| Compound | Space group | System | Method | Remark | Result | measured |
|---|---|---|---|---|---|---|
| Cu₂GeSTe₂ | Cm | - | r²SCAN+SOC | - | mean density of states in a window of roughly ±0.4 eV centred on EF 0.285 states/eV per atom | - |
| BaHgSe₂ | Pmc2₁ | - | DFT (r2SCAN) | - | lattice parameter a 4.408 angstrom; cell length b 15.04 angstrom; lattice constant c 7.677 angstrom | a = 4.358, b = 14.881, c = 7.59 Å (153 K, diffraction, on the paper's own axes) |
| VH₄O₂Cl₂ | C2/m | Br incorporated on the Cl sublattice, on 1 of 10 sublattice sites | DFT (LDA) | not the ground state | net spin magnetisation per cell 15 μ_B; maximum spin magnetic moment on a single atom 3.066 μ_B | - |
| Hf₂ZrC₃ | P1̄ | - | vdW-DF2 | - | mean density of states in a window of roughly ±0.4 eV centred on EF 0.145 states/eV per atom | - |
| Li₂ZnSi(0001) surface | P6₃/mmc | 16.3-Å-thick slab | DFT (r2SCAN) | - | specific surface energy 0.4 J m⁻² | - |
| LaIrPdGa₂(100) surface | P4/nmm | 4.3-Å-thick slab | DFT (r2SCAN) | - | specific surface energy 1.1 J m⁻² | - |
| Ti4Co3 | P63/m | - | MEAM (force field) | - | minimum optical phonon frequency ω_min at the Γ point (imaginary modes negative) 141.2 cm^-1 | - |
| Nb₂CrRu(110) surface | P4/mmm | 4.4-Å-thick slab | WC | - | workfunction 4.1 eV | - |
| B20 NiSi | P213 | In substituting for Ni, 1 in 16 | DFT (LDA) | - | mean density of states in a window of roughly ±0.4 eV centred on EF 0.356 states/eV per atom | - |
| LiYMo₃O₈ | P3m1 | S incorporated on the O sublattice (next to 1 Li), on 1 of 24 sublattice sites | DFT (PBEsol) | - | mean density of states in a window of roughly ±0.4 eV centred on EF 0.007 states/eV per atom | - |
| HfTiMoPd | P4mm | - | hybrid DFT (HSE06) | - | mean density of states in a window of roughly ±0.2 eV centred on EF 0.471 states/eV per atom; Fermi-surface average of vF 5.382 10⁵ m/s | - |
| inverse Heusler Mn₂CoGa(110) surface | - | 4.0-Å-thick slab | N12 | doubtful: it includes the strain energy of another functional's geometry | specific surface energy 2.6 J m⁻² | - |
| GeO₂ | Pnma | - | DFT (PBEsol) | doubtful: it relaxed to a cell whose proportions differ from the given one's by over 8% | mean atomic volume 12 Å^3/atom | GeO2 (P42/mnm): volume = 9.26 Å³/atom (diffraction) |
| MoCo₅(101̄0) surface | P6̄2m | 11.3-Å-thick slab | DFT (PBEsol) | - | mean density of states in a window of roughly ±0.2 eV centred on EF 1.308 states/eV per atom; spin polarisation in the vicinity of the Fermi level -34.40 %; maximum spin magnetic moment on a single atom 1.508 μ_B | - |
| In₂Al₃P₂As₃ | C2 | neutral P self-interstitial, 30-atom supercell | GAM | - | net spin magnetisation per cell 1 μ_B; maximum spin magnetic moment on a single atom 0.264 μ_B | - |
| CuBiO3 | Pnma | (100) surface, 6.6 Å film | HISS | doubtful | calculated band gap 0.3 eV | - |
| ZrIBr2 | Amm2 | neutral Br vacancy (site 3 of 3), 32-atom cell | HSE06+D3(BJ) | - | calculated largest gap near EF 0.203 eV; calculated energy gap between occupied and unoccupied states 0.000 eV | - |
| Hf₅In₂(100) surface | C2/m | 6.3-Å-thick slab | DFT (r2SCAN) | - | specific surface energy 1.8 J m⁻² | - |
| K₂SnSeTe | P1̄ | - | DFT (r2SCAN) | - | lattice parameter a 4.484 angstrom; cell length b 9.203 angstrom; lattice constant c 9.794 angstrom | - |
| Cs₂MgFeC₆N₆ | Fm3̄m | neutral Xe in an interstitial position, relative to the pure elements, supercell of 32 atoms | hybrid DFT (HSE06) | doubtful: it includes the strain energy of another functional's geometry | energy of formation 3.5 eV | - |
| SrH₄N₂(001) surface | I4₁/amd | 13.6-Å-thick slab | hybrid DFT (HSE06) | - | VBM depth below vacuum 4.8 eV | - |
| TiCl₃ | C2/c | neutral vacancy on the Cl sublattice (site 1 of 3), 32-atom supercell | HISS | - | calculated largest gap near EF 1.484 eV; calculated energy gap between occupied and unoccupied states 1.484 eV; net spin magnetisation per cell 9 μ_B; maximum spin magnetic moment on a single atom 1.358 μ_B | - |
| Na₃AuO₂ | P4₂/mnm | Cd incorporated on the Au sublattice, on 1 of 8 sublattice sites | DFT (r2SCAN) | - | net spin magnetisation per cell 1 μ_B; maximum spin magnetic moment on a single atom 0.142 μ_B | - |
| KGeNO | Pca21 | (100) surface, 8.6 Å film | r²SCAN+rVV10 | - | conduction band minimum below the vacuum level 2.3 eV | - |